DFT results

formula & symmetry & system & functional & remark & highest optical phonon frequency at Γ [1/cm] & experiment \\
\hline
SnNbS3Se & P3m1 & - & rVV10 & without LO-TO splitting & 338 & - \\
ZnAl2O4 spinel & Fd-3m & -2.25% uniaxial strain along [110] & rigid-ion Morse (force field) & without LO-TO splitting & 970 & unstrained ZnAl2O4 (Fd-3m): highest zone-centre phonon 758 cm⁻¹ (single crystal, Raman) \\
Ir2RhAl3 & Cmmm & +2% biaxial strain in the (001) plane, other dimensions held & DFT-PBEsol & without LO-TO splitting & 338 & - \\
MgAl & Pm-3m & - & DFT-HSE06 & without LO-TO splitting & 266 & - \\
Cs2TiCl4Br2 & C2/m & on the lattice of Cs2HfCl4Br2 & PET-OMAD-S (machine-learned potential) & without LO-TO splitting & 320 & - \\
ordered Cd0.5Zn0.5Se0.5Te0.5 & R3m & on the lattice of HgZnSeTe & PET-OMat-S (machine-learned potential) & without LO-TO splitting & 169 & - \\
RbMg4As3 & P4/mmm & - & DFT-r2SCAN & without LO-TO splitting & 317 & - \\
Zr2P2TeSe & Imm2 & - & DFT-PBEsol & without LO-TO splitting & 324 & - \\
RbReCl6 & R-3 & -1% biaxial strain in the (10-10) plane & SevenNet-0 (machine-learned potential) & without LO-TO splitting & 329 & - \\
Ge5C & I-4m2 & - & DFT-PBEsol & without LO-TO splitting & 509 & - \\
PdSe2 & P2_1/c & +2% biaxial strain in the (001) plane, other dimensions held & DFT (LDA) & without LO-TO splitting & 239 & unstrained PdSe2 (orthorhombic puckered pentagonal layered, Pbca): highest zone-centre phonon 271.5 cm⁻¹ (300 K, Raman) \\
ordered Sn0.25Si0.375Ge0.375 & Pm & +2% uniaxial strain along [001] & GFN1-xTB (tight binding) & without LO-TO splitting & 360 & - \\
Bi2Te3-type In2Te3 & R-3m & - & rVV10 & without LO-TO splitting & 133 & - \\
ZnGa2Se2 & R-3m & - & DFT-PBEsol & without LO-TO splitting & 303 & - \\
Ta2AuAl & P4/mmm & - & DFT-PBEsol & without LO-TO splitting & 353 & - \\
ordered Ba0.5Sr0.5MoO4 & Pm & +1.6% biaxial strain in the (100) plane, other dimensions held & PET-OMAD-S (machine-learned potential) & without LO-TO splitting & 895 & unstrained Ba0.5Sr0.5MoO4 (alloy, I41/a): highest zone-centre phonon 892 cm⁻¹ (FT-Raman) \\
Mg4AsPN6 & Cm & - & DFT-r2SCAN & without LO-TO splitting & 969 & - \\
In2AlNAs2 & P3m1 & - & PET-MAD-S 1.6 (machine-learned potential) & without LO-TO splitting & 690 & - \\
Y3Ru2Ni & P4/mmm & -1% biaxial strain in the (110) plane & DFT-HSE06 & without LO-TO splitting & 228 & - \\
LiCaBO3 & P-1 & - & DFT-PBEsol & without LO-TO splitting & 1256 & - \\
CuWSe4 & P2/c & - & DFT-r2SCAN & without LO-TO splitting & 267 & - \\
Rh5Ni & P4/mmm & -2% uniaxial strain along [001] & MACE-MPA-0 (machine-learned potential) & without LO-TO splitting & 229 & - \\
Cu2CdGeSe3Te & Cm & +0.5% uniaxial strain along [010] & MACE-MPA-0 (machine-learned potential) & without LO-TO splitting & 224 & - \\
FeCu2Ga4 & I4/mmm & - & DFT-HSE06 & without LO-TO splitting & 295 & - \\
B2 MnPd & Pm-3m & -1% biaxial strain in the (110) plane & PET-OMat-S (machine-learned potential) & not the ground state; without LO-TO splitting & 208 & - \\
ordered Zn2Sn0.5Ge0.5O4 & F-43m & - & DFT-r2SCAN & without LO-TO splitting & 746 & - \\
MgAl2Te4 & P-42m & - & DFT-r2SCAN & without LO-TO splitting & 358 & - \\
Heusler MnCo2Si & Fm-3m & - & DFT (LDA) & without LO-TO splitting & 330 & - \\
BaTiF6 & R-3m & +2.4% uniaxial strain along [11-20], other dimensions held & DFT-PBEsol & without LO-TO splitting & 598 & - \\
cubic CaSiO3 perovskite & - & - & DFT (LDA) & without LO-TO splitting & 762 & - \\
PtCuAl2 & I4/mmm & - & PET-OMat-S (machine-learned potential) & doubtful: it relaxed to a cell whose proportions differ from the given one's by over 8%; without LO-TO splitting & 298 & - \\
Ba3Sb2O8 & R-3m & +1.2% biaxial strain in the (0001) plane & PET-OMat-S (machine-learned potential) & without LO-TO splitting & 752 & - \\